When rhombohedral TiVC (space group R-3m) is calculated with HSE06, the V/N is 11.8 Å3/atom.
We ran PBEsol+U on orthorhombic GaVO4 (space group Cmcm) and found that its V/N is 11.6 Å3/atom.
When LaY2In (space group Pmm2) is calculated with LDA, the V/N is 27.9 Å3/atom.
When monoclinic ordered Ta0.5Nb0.5 (space group P2_1/m) is calculated with r2SCAN, the V/N is 18.0 Å3/atom.
When Ga2Al4N3As3 (space group Cm) (-0.8% uniaxial strain along [100]) is calculated with PBEsol, the V/N is 16.0 Å3/atom.
We ran PBEsol on monoclinic ordered AuTe0.5S1.5 (space group Cc) and found that its V/N is 22.8 Å3/atom.
When tetragonal ZrNbN2 (space group P4/mmm) is calculated with LDA, the V/N is 11.1 Å3/atom.
We ran MACE-MPA-0 (machine-learned potential) on CsHO (space group Cmc21) (+1.5% biaxial strain in the (001) plane) and found that its V/N is 20.7 Å3/atom.
When orthorhombic Nb3MoRu2 (space group Cmmm) (biaxial ε_∥ = -0.75%, (001) plane) is calculated with HSE06, the V/N is 15.6 Å3/atom.
When tetragonal Ta5Rh (space group P4/mmm) is calculated with HSE12, the V/N is 17.2 Å3/atom.
We ran PET-MAD-S 1.6 (machine-learned potential) on monoclinic MgSe (space group Cm) and found that its V/N is 26.4 Å3/atom.
We ran rVV10 on In4Se3S (space group R3m) (+1% biaxial strain in the (0001) plane) and found that its V/N is 30.1 Å3/atom.
When tetragonal Sr2AuSb (space group P4/mmm) is calculated with r2SCAN, the V/N is 30.7 Å3/atom.
We ran r²SCAN+D3(BJ) on wurtzite BP (space group P6_3mc) and found that its V/N is 11.5 Å3/atom. As measured, BP (F-43m) has a volume of 11.68 Å³/atom (diffraction).
When monoclinic Y2ZrScSn4 (space group Cm) is calculated with HSE06, the V/N is 25.2 Å3/atom.
When orthorhombic Mg3SnSe4 (space group Cmmm) is calculated with PET-OMAD-S (machine-learned potential), the V/N is 22.0 Å3/atom.